Calculations on monoclinic WO3 in #14 with DFT-PBEsol yield a cell parameter along the c axis of 7.699 Å, a density ρ of 7.002 g/cm3, a mean nearest-neighbour distance of 1.809 Å, a ∠(a, c) of the conventional cell of 90.37 degrees and a d_min(O–first shell) of 1.790 Å. Experiment gives WO3 (P21/c) a = 7.297, b = 7.528, c = 7.68 Å (monoclinic, powder, P21/n setting, XRD Rietveld refinement, on the paper's own axes) and a density of 7.16 g/cm³ (crystalline, approximate).
With DFT-PBEsol, we obtain for 4H-ZnS in #186 (+0.8% biaxial strain in the (10-10) plane) a cell parameter along the c axis of 12.48 Å, a density ρ of 4.178 g/cm3, a mean nearest-neighbour distance of 2.321 Å, a d_min(Zn–first shell) of 2.321 Å, a maximum distance from Zn to its first-shell neighbors of 2.333 Å and an εzz (z normal to the (10-10) plane) of -0.674 %. In the lab, unstrained ZnS (4H, P63mc) shows a = 3.82, c = 12.48 Å. In the lab, unstrained ZnS (phase not stated) shows a density of 4.087 g/cm³ (298 K).
Calculations on hexagonal Pt2Si in #194 (at 12 GPa) with DFT-PBE (remark: doubtful) yield a cell parameter along the c axis of 5.956 Å.
With DFT-PBE, we obtain for InFe2GaO6 in P-3m1 (+0.75% biaxial strain in the (10-10) plane) a cell parameter along the c axis of 12.29 Å, a density ρ of 5.665 g/cm3, a mean nearest-neighbour distance of 2.004 Å, a d_min(Ga–first shell) of 2.096 Å, a maximum distance from Ga to its first-shell neighbors of 2.131 Å and an εzz (z normal to the (10-10) plane) of -0.822 %.
Calculations on Ti3Ta3C4Si2 in P3m1 (+3% biaxial strain in the (10-10) plane) with DFT-PBEsol yield a cell parameter along the c axis of 18.21 Å, a density ρ of 8.664 g/cm3, a mean nearest-neighbour distance of 2.230 Å, a d_min(Ta–first shell) of 2.146 Å, a maximum distance from Ta to its first-shell neighbors of 2.250 Å and an εzz (z normal to the (10-10) plane) of -2.519 %.
Calculations on orthorhombic HfGeTi2O8 in #25 (-3% biaxial strain in the (001) plane) with r²SCAN+rVV10 (remark: doubtful) yield a cell parameter along the c axis of 12.13 Å.
With DFT-PBEsol, we obtain for rhombohedral Ge3Si2 in #160 (+1.5% biaxial strain in the (100) plane) a cell parameter along the c axis of 49.05 Å, a density ρ of 4.090 g/cm3, a mean nearest-neighbour distance of 2.420 Å, a d_min(Si–first shell) of 2.396 Å, a maximum distance from Si to its first-shell neighbors of 2.442 Å and an εzz (z normal to the (100) plane) of -0.646 %.
Calculations on rhombohedral ZrCdAu6Se6 in #146 (+1.5% biaxial strain in the (0001) plane) with DFT-PBEsol (remark: doubtful) yield a cell parameter along the c axis of 19.53 Å and an εzz (z normal to the (0001) plane) of -1.028 %.
With r²SCAN+D3(BJ), we obtain for tetragonal CaRb2H2Cl2 in #123 (remark: doubtful) a cell parameter along the c axis of 9.513 Å.
With PBE+D3(BJ), we obtain for hexagonal Au4C2N3F3 in #189 (remark: doubtful) a cell parameter along the c axis of 9.088 Å.
Calculations on 1T-PtTe2 (-2% biaxial strain in the (10-10) plane) with PBE+D3(BJ) yield a cell parameter along the c axis of 4.999 Å, a density ρ of 10.58 g/cm3, a mean nearest-neighbour distance of 2.689 Å, a d_min(Te–first shell) of 2.689 Å, a maximum distance from Te to its first-shell neighbors of 2.709 Å and an εzz (z normal to the (10-10) plane) of 1.508 %. In experiments on unstrained PtTe2 (CdI2 type (C6), P-3m1), a = 4.01, c = 5.2 Å. In experiments on unstrained PtTe2 (CdI2 type, P-3m1), the density is 9.8 g/cm³ (single crystal, slightly Pt-deficient, trace S, hydrostatic weighing).
Calculations on tetragonal BiSn in #119 (+3.6% biaxial strain in the (100) plane) with DFT-PBEsol yield a cell parameter along the c axis of 3.353 Å, a density ρ of 9.061 g/cm3, a mean nearest-neighbour distance of 3.154 Å, a d_min(Bi–first shell) of 3.154 Å, a maximum distance from Bi to its first-shell neighbors of 3.350 Å and an εzz (z normal to the (100) plane) of -6.662 %.
With DFT-PBE, we obtain for rhombohedral Si7C3 in #160 (-1.5% biaxial strain in the (0001) plane) a cell parameter along the c axis of 44.48 Å, a density ρ of 2.925 g/cm3, a mean nearest-neighbour distance of 1.985 Å, a d_min(C–first shell) of 1.895 Å, a maximum distance from C to its first-shell neighbors of 1.949 Å and an εzz (z normal to the (0001) plane) of 0.885 %.
Calculations on tetragonal VLiF4 in #109 (+1.2% biaxial strain in the (100) plane) with DFT-PBEsol yield a cell parameter along the c axis of 6.142 Å, a density ρ of 3.398 g/cm3, a mean nearest-neighbour distance of 1.921 Å, a d_min(F–first shell) of 1.887 Å, a maximum distance from F to its first-shell neighbors of 2.244 Å and an εzz (z normal to the (100) plane) of -0.579 %.
With DFT-PBEsol, we obtain for Zr5Al2C3 in R-3m (-1.6% biaxial strain in the (11-20) plane) a cell parameter along the c axis of 50.61 Å, a density ρ of 5.740 g/cm3, a mean nearest-neighbour distance of 2.394 Å, a d_min(C–first shell) of 2.218 Å, a maximum distance from C to its first-shell neighbors of 2.362 Å and an εzz (z normal to the (11-20) plane) of 0.848 %.
Calculations on Hg4MgSeTe4 in I-4 (-0.75% uniaxial strain along [110]) with DFT-PBE yield a cell parameter along the c axis of 6.571 Å, a density ρ of 6.730 g/cm3, a mean nearest-neighbour distance of 2.774 Å, a d_min(Mg–first shell) of 2.812 Å, a maximum distance from Mg to its first-shell neighbors of 2.814 Å and a ⟨ε⊥⟩ of 0.287 %.
With DFT-PBEsol, we obtain for MoN in P63/mmc (+1.6% uniaxial strain along [11-20]) a cell parameter along the c axis of 11.27 Å, a density ρ of 9.213 g/cm3, a mean nearest-neighbour distance of 2.144 Å, a d_min(Mo–first shell) of 2.128 Å, a maximum distance from Mo to its first-shell neighbors of 2.198 Å and a ⟨ε⊥⟩ of -0.373 %. When unstrained MoN (hexagonal) is measured, the density is 9.18 g/cm³ (theoretical density).
Calculations on rhombohedral CdMgS2 in #160 (-1.5% biaxial strain in the (10-10) plane) with DFT-PBEsol yield a cell parameter along the c axis of 19.53 Å, a density ρ of 3.576 g/cm3, a mean nearest-neighbour distance of 2.452 Å, a d_min(Cd–first shell) of 2.504 Å, a maximum distance from Cd to its first-shell neighbors of 2.512 Å and an εzz (z normal to the (10-10) plane) of 1.654 %.
With DFT-PBE, we obtain for Sn6GeSi9 in R3m (-1.5% uniaxial strain along [11-20]) a cell parameter along the c axis of 82.58 Å, a density ρ of 4.160 g/cm3, a mean nearest-neighbour distance of 2.473 Å, a d_min(Si–first shell) of 2.360 Å, a maximum distance from Si to its first-shell neighbors of 2.586 Å and a ⟨ε⊥⟩ of 0.363 %.
With DFT-PBEsol, we obtain for rutile TiO2 in #136 (-2.4% biaxial strain in the (100) plane) a cell parameter along the c axis of 2.872 Å, a density ρ of 4.354 g/cm3, a mean nearest-neighbour distance of 1.925 Å, a d_min(O–first shell) of 1.925 Å, a maximum distance from O to its first-shell neighbors of 1.981 Å and an εzz (z normal to the (100) plane) of 2.975 %. Experiment gives unstrained TiO2 (rutile, P42/mnm) a = 4.593, c = 2.961 Å and a density of 4.25 g/cm³.
With DFT-PBEsol, we obtain for LiZnNbO4 in P4122 (+0.5% biaxial strain in the (100) plane) a cell parameter along the c axis of 8.389 Å, a density ρ of 4.931 g/cm3, a mean nearest-neighbour distance of 1.933 Å, a d_min(Zn–first shell) of 1.957 Å, a maximum distance from Zn to its first-shell neighbors of 1.975 Å and an εzz (z normal to the (100) plane) of -0.401 %. Experiment gives unstrained LiZnNbO4 (tetragonally distorted spinel, P4122) c = 8.402 Å.
With DFT-PBE, we obtain for trigonal Bi3Ga2In in #156 (+0.75% biaxial strain in the (10-10) plane) a cell parameter along the c axis of 11.54 Å, a density ρ of 6.779 g/cm3, a mean nearest-neighbour distance of 2.829 Å, a d_min(Bi–first shell) of 2.802 Å, a maximum distance from Bi to its first-shell neighbors of 2.966 Å and an εzz (z normal to the (10-10) plane) of -0.607 %.
Calculations on AgBiSeTe in R3m (+2.4% biaxial strain in the (11-20) plane) with DFT-PBEsol yield a cell parameter along the c axis of 19.50 Å, a density ρ of 6.700 g/cm3, a mean nearest-neighbour distance of 2.773 Å, a d_min(Te–first shell) of 2.797 Å, a maximum distance from Te to its first-shell neighbors of 2.844 Å and an εzz (z normal to the (11-20) plane) of -2.636 %.
Calculations on hexagonal AlRbSiO4 in #173 (+3% uniaxial strain along [11-20]) with DFT-PBE yield a cell parameter along the c axis of 8.860 Å, a density ρ of 3.035 g/cm3, a mean nearest-neighbour distance of 1.864 Å, a d_min(O–first shell) of 1.635 Å, a maximum distance from O to its first-shell neighbors of 1.768 Å and a ⟨ε⊥⟩ of -0.507 %. Measurements on unstrained AlRbSiO4 (Pna21) find a density of 3.14 g/cm³.
Calculations on tetragonal TiBaO3 in #99 (+1.5% biaxial strain in the (100) plane) with DFT-PBEsol yield a cell parameter along the c axis of 4.113 Å, a density ρ of 5.982 g/cm3, a mean nearest-neighbour distance of 2.080 Å, a d_min(Ti–first shell) of 1.820 Å, a maximum distance from Ti to its first-shell neighbors of 2.293 Å and an εzz (z normal to the (100) plane) of -0.985 %. Measurements on unstrained TiBaO3 (ferroelectric tetragonal perovskite, P4mm) find a = 3.992, c = 4.036 Å (300 K). Measurements on unstrained TiBaO3 (perovskite, P4mm) find a density of 6 g/cm³ (approximate).
With DFT-PBE, we obtain for hexagonal AlNi4Y in #187 (+2% biaxial strain in the (10-10) plane) a cell parameter along the c axis of 3.942 Å, a density ρ of 6.632 g/cm3, a mean nearest-neighbour distance of 2.511 Å, a d_min(Al–first shell) of 2.439 Å, a maximum distance from Al to its first-shell neighbors of 2.481 Å and an εzz (z normal to the (10-10) plane) of -1.682 %.
Calculations on tetragonal TaTiC2 in #123 (-1% uniaxial strain along [100]) with DFT-PBEsol yield a cell parameter along the c axis of 4.377 Å, a density ρ of 10.07 g/cm3, a mean nearest-neighbour distance of 2.183 Å, a d_min(Ta–first shell) of 2.183 Å, a maximum distance from Ta to its first-shell neighbors of 2.188 Å and a ⟨ε⊥⟩ of 0.220 %.
Calculations on rhombohedral TiKS2 in #166 (+3% biaxial strain in the (11-20) plane) with DFT-PBE yield a cell parameter along the c axis of 22.54 Å, a density ρ of 2.836 g/cm3, a mean nearest-neighbour distance of 2.685 Å, a d_min(S–first shell) of 2.523 Å, a maximum distance from S to its first-shell neighbors of 2.576 Å and an εzz (z normal to the (11-20) plane) of -1.408 %.
Calculations on Ba3Si6N2O12 in P-3 (-2% uniaxial strain along [1-100]) with DFT-r2SCAN yield a cell parameter along the c axis of 6.515 Å, a density ρ of 4.220 g/cm3, a mean nearest-neighbour distance of 1.771 Å, a d_min(Si–first shell) of 1.588 Å, a maximum distance from Si to its first-shell neighbors of 1.731 Å and a ⟨ε⊥⟩ of 0.588 %. When unstrained Ba3Si6N2O12 (P-3) is measured, a = 7.5, c = 6.5 Å.
Calculations on hexagonal SiO2 in #182 (+2.4% biaxial strain in the (10-10) plane) with DFT-PBE yield a cell parameter along the c axis of 8.836 Å, a density ρ of 1.963 g/cm3, a mean nearest-neighbour distance of 1.628 Å, a d_min(Si–first shell) of 1.625 Å, a maximum distance from Si to its first-shell neighbors of 1.637 Å and an εzz (z normal to the (10-10) plane) of -0.274 %. Experiment gives unstrained SiO2 (LHP tridymite, P6322) a = 5.05, c = 8.26 Å (high-temperature phase, listed with 400 C). Experiment gives unstrained SiO2 (amorphous, fused quartz glass) a density of 2.2 g/cm³ (293 K).
Calculations on trigonal NbTaCN in #156 (-1.2% biaxial strain in the (10-10) plane) with DFT-PBEsol yield a cell parameter along the c axis of 5.787 Å, a density ρ of 9.413 g/cm3, a mean nearest-neighbour distance of 2.021 Å, a d_min(N–first shell) of 2.029 Å, a maximum distance from N to its first-shell neighbors of 2.069 Å and an εzz (z normal to the (10-10) plane) of 1.850 %.
Calculations on rhombohedral Ag3LiH4F8 in #166 (at 3 GPa) with DFT-PBEsol (remark: doubtful) yield a cell parameter along the c axis of 13.65 Å.